Computed values

tetragonal ordered HgCaAs₀.₅Sb₀.₅ (space group P4mm) by rVV10 -> density of states within about 0.2 eV of the Fermi level 0.148 states/eV per atom
monoclinic ordered In₀.₅Ga₀.₅Se₀.₇₅Te₀.₂₅ (space group Cm), ε_biax = +3% in the (100) plane by PBE+D3(BJ) -> energy relative to the unstrained cell 12.22 meV/atom, mean in-plane stress, positive in tension 2.205 GPa
moissanite-6H (SiC), uniaxial strain ∥ [112̄0]: -0.5% by WC -> volume 10 Å³/atom; vs measured: unstrained SiC (6-layer polytype, P63mc): volume = 10.36 Å³/atom (diffraction)
BaSrTi2O6 (space group Fm-3m), +1% uniaxial strain along [110] by DFT-PBE (remark: doubtful) -> hole mass (harmonic mean over directions) 1.195 m_e
cubic TiSe (space group Pm3̄m) by DFT-PBE -> energy of formation -0.9 eV/atom; vs measured: TiSe (phase not stated): formation enthalpy = -1.15 eV/atom (298.15 K, provisional value, uncertainty 42 kJ/mol, phase homogeneity range uncertain, calorimetry)
hexagonal AlInO₃ (space group P6₃/mmc) by DFT-PBEsol -> volume 11 Å³/atom
hexagonal ordered W₀.₅Mo₀.₅Te₂ (space group P6̄m2) by r2SCAN+rVV10 -> bulk modulus 40 GPa
tetragonal IrMn₃N (space group P4̄m2) by DFT-PBEsol -> net moment 0.0 μB/atom
orthorhombic ordered Hf₀.₂₅Zr₀.₇₅O₂ (space group Amm2), uniaxial strain ∥ [100]: +1% by DFT (r2SCAN) -> calculated band gap 4.6 eV
monoclinic CuNiSe₂S₂ (space group P2/m) by DFT-PBE (remark: doubtful: it includes the strain energy of another functional's geometry) -> energy of formation -0.1 eV/atom
MoTa2 (space group P-3m1) by DFT (r2SCAN) -> density of states within about 0.2 eV of the Fermi level 0.889 states/eV per atom
rhombohedral ordered Sn₀.₇₅Ge₀.₂₅Te₀.₇₅Se₀.₂₅ (space group R3m), ε_biax = -3% in the (0001) plane by PET-OMat-S (machine-learned potential) -> volume 31 Å³/atom
trigonal ZnSiCS (space group P3m1), at the lattice parameters of CdSiCS by DFT-PBEsol -> mean electron mass 0.16 m_e
AgAlSi2N4 (space group I-4) by DFT-PBE -> volume 11 Å³/atom
monoclinic ordered PtTeSe₀.₅S₀.₅ (space group Pm) by PET-MAD-S 1.6 (machine-learned potential) -> volume 23 Å³/atom
monoclinic BiSn₂Sb₃Te₈ (space group Cm), ε_biax = +1.5% in the (100) plane by rev-vdW-DF2 -> lattice constant a 27.35 Å, lattice constant b 4.452 Å, lattice constant c 7.721 Å, density 6.504 g/cm³, mean distance to the nearest neighbour 3.096 Å, shortest distance from Te to its first shell of neighbours 3.015 Å
rhombohedral ordered Ga₀.₅Al₀.₅P (space group R3m) by DFT-PBEsol -> static permittivity 12
tetragonal ordered YSc₀.₅In₀.₅N₂ (space group I4̄m2) by DFT-PBE -> lowest optical phonon at the zone centre (negative if imaginary) -31.94 cm⁻¹
orthorhombic AgYSTe (space group Pmm2), ε_biax = -2% in the (001) plane by DFT-PBEsol (remark: doubtful: the gap is so narrow that the bands may be inverted) -> mean electron mass 0.53 m_e
monoclinic Sn₂PbBaO₆ (space group Cm) by DFT-PBEsol (remark: doubtful: it relaxed to a cell whose proportions differ from the given one's by over 8%) -> hole mass (harmonic mean over directions) 1.357 m_e
monoclinic ordered NiGe₀.₂₅Si₀.₇₅ (space group Pm), uniaxial strain ∥ [001]: +1.5% by DFT-PBEsol -> density of states within about 0.2 eV of the Fermi level 0.283 states/eV per atom
rocksalt EuS, uniaxial strain ∥ [111]: +0.8% by DFT-PBE -> mean Fermi velocity 1.446 10⁵ m/s, largest spin moment on one atom 6.566 μB, energy relative to the unstrained cell 0.241 meV/atom, uniaxial stress, positive in tension 0.591 GPa
hexagonal Al₃Ta₃C₅ (space group P6₃/mmc), uniaxial strain ∥ [11̄00]: +0.5% by MACE-MPA-0 (machine-learned potential) -> volume 11 Å³/atom
beta-Si3N4 (space group P63/m) by PW91 -> mean electron mass 0.50 m_e; vs measured: Si3N4 (amorphous): electron mass = 0.5 m_e (film, approximate value)
cubic InPdMg₂ (space group F4̄3m) by DFT-PBEsol -> energy of formation -0.4 eV/atom
monoclinic ordered In₀.₅Ga₀.₅AlO₃ (space group Cm), ε_biax = +1.5% in the (010) plane by PET-OMat-S (machine-learned potential) -> energy relative to the unstrained cell 4.945 meV/atom, mean in-plane stress, positive in tension 4.637 GPa
tetragonal FeHgBa₂S₄ (space group P4/mmm) by SevenNet-l3i5 (machine-learned potential) -> shear modulus (Hill average) 11.95 GPa, Young's modulus (Hill average) 32.62 GPa, elastic constant C11 60.23 GPa, elastic constant C12 32.38 GPa, elastic constant C13 24.80 GPa, elastic constant C33 79.07 GPa
trigonal VAsCl (space group P3m1), ε_biax = +3% in the (0001) plane by PBE+D3(BJ) -> net moment 0.1 μB/atom
Ga3AlN3As (space group P3m1) by PBE+D3(BJ) (remark: doubtful: it includes the strain energy of another functional's geometry) -> energy of formation -0.4 eV/atom
hexagonal InBN₂ (space group P6̄m2) by DFT (LDA) (remark: without LO-TO splitting) -> top optical phonon 940 cm-1
tetragonal ordered Hf₀.₅Ti₀.₅N (space group P4/nmm) by PET-MAD-S 1.6 (machine-learned potential) (remark: without LO-TO splitting) -> top optical phonon 599 cm-1
tetragonal ordered Ni₃Ge₀.₅Si₀.₅ (space group P4/mmm), -3% biaxial (001) strain at constant perpendicular cell length by optB88-vdW (remark: doubtful) -> density of states within about 0.2 eV of the Fermi level 0.445 states/eV per atom